Simulation summary

Crystal & Space group & System & expt. & Method & Remark & Result \\
\hline
Hf2RuGe2 & P4/mbm, No. 127 & - & - & r2SCAN+SOC & - & average DOS within approximately ±0.2 eV of the Fermi level 0.283 states/eV per atom \\
NiPtF6 & R-3, No. 148 & - & volume = 12.00 Å³/atom (diffraction) & r²SCAN & - & average volume per atom 11.9 A^3/atom \\
Mn2Co3NiAu2N & Fmm2 & - & - & GGA-PBEsol & - & average volume per atom 11.6 A^3/atom \\
BaAgAlH6 & F-43m, No. 216 & - & - & GGA-PBEsol & - & calculated density 4.102 g/cm3; mean NN distance 1.929 Å; a-axis length 7.666 Å; average Ag-site bond length (6 nearest neighbors) 2.030 Å \\
Cd5Cu & Cmmm, No. 65 & - & - & PET-OMAD-S (machine-learned potential) & - & average volume per atom 18.7 A^3/atom \\
CrFePt2 & Pmm2, No. 25 & - & - & r²SCAN & not the ground state & average DOS within approximately ±0.4 eV of the Fermi level 0.933 states/eV per atom; spin polarization near EF 14.20 %; highest spin magnetic moment among all atomic sites 3.184 Bohr magnetons \\
P2S2Se & Immm, No. 71 & - & - & r²SCAN & - & average DOS within approximately ±0.2 eV of the Fermi level 0.265 states/eV per atom \\
Cr2OSBr2 & Pmmn & at 0.5 GPa & - & rVV10 & - & highest spin magnetic moment among all atomic sites 2.686 Bohr magnetons \\
CoAu2Ni2 & I4mm, No. 107 & using the CoPd2Ni2 cell parameters & - & HSE12 & - & computed E_gap 0.00 eV \\
AuPd4 & Immm, No. 71 & - & - & HSE & doubtful: it relaxed to a cell whose proportions differ from the given one's by over 8% & formation energy per atom -0.05 eV/atom \\
C4H5N2O3P & P2_1/c, No. 14 & at 3 GPa & - & rVV10 & doubtful & orientationally averaged effective hole mass (harmonic average) 2.334 mₑ \\
AuGa2PSe2 & I-4m2 & - & - & DFT-LDA & - & average volume per atom 22.5 A^3/atom \\
LaFe2Ge & P6_3/mmc, No. 194 & - & - & LAK & - & net magnetization 1.12 μB/atom \\
ordered CdMnSe0.5Te1.5 & P3m1, No. 156 & using the Cd2Zn2SeTe3 cell parameters & - & GGA-PBEsol & - & net magnetization 1.24 μB/atom \\
TaVO5 & Pmc2_1, No. 26 & (001) plane strained biaxially by +4.5%, remaining dimensions unchanged & - & HSE & - & computed smallest direct gap 2.888 eV \\
Pd2AlSi & P2_1/c, No. 14 & - & - & r2SCAN+SOC & - & average DOS within approximately ±0.4 eV of the Fermi level 0.223 states/eV per atom \\
PbTaNbV2O11 & R3m, No. 160 & biaxially strained by +2% in the (0001) plane & - & PET-MAD-S 1.6 (machine-learned potential) & - & average volume per atom 15.7 A^3/atom \\
RuCo2NiAl2 & P3m1, No. 156 & at 5 GPa & - & DFT-LDA & doubtful & average volume per atom 11.1 A^3/atom \\
Sc2NaInSe4 & P2/m & - & - & r²SCAN & - & average Na-site bond length (6 nearest neighbors) 3.105 Å \\
Mg2TiO4 & P4_122, No. 91 & - & - & HSEsol & - & computed smallest direct gap 5.221 eV \\
V4Pt & Fmmm, No. 69 & at 12 GPa & - & r2SCAN-L & - & average volume per atom 13.2 A^3/atom \\
Au8Li & I4/mmm, No. 139 & - & - & r²SCAN & - & average volume per atom 17.0 A^3/atom \\
MnCo8 & I4/mmm, No. 139 & - & - & GGA-PBEsol & - & average volume per atom 10.7 A^3/atom \\
RuCo2IrRh2Al6 & Pmm2, No. 25 & Pmm2-type order, 50% pairs of dissimilar atoms & - & r²SCAN & - & average volume per atom 12.6 A^3/atom \\